{"formula": "M'-lutetium tantalate", "xc": "r²SCAN", "lattice constant a [Å]": 5.069, "lattice constant b [Å]": 5.422, "lattice constant c [Å]": 5.252, "experiment": "a = 5.237, b = 5.424, c = 5.058 Å (M'-type fergusonite, P2/a, ceramic, P2/a setting, powder XRD, on the paper's own axes)"}
{"formula": "Zn4SSe2Te", "sg": "R3m", "xc": "r²SCAN", "lattice constant a [Å]": 4.042, "lattice constant c [Å]": 39.57}
{"formula": "V3Cr2", "sg": "I4/mmm", "xc": "r²SCAN", "lattice constant a [Å]": 2.910, "lattice constant c [Å]": 14.62}
{"formula": "PtTeSe4", "sg": "P-1", "xc": "rVV10", "lattice constant a [Å]": 3.887, "lattice constant b [Å]": 6.253, "lattice constant c [Å]": 6.799, "density [g/cm³]": 6.889, "mean distance to the nearest neighbour [Å]": 2.630, "mean spacing of the layers [Å]": 5.823}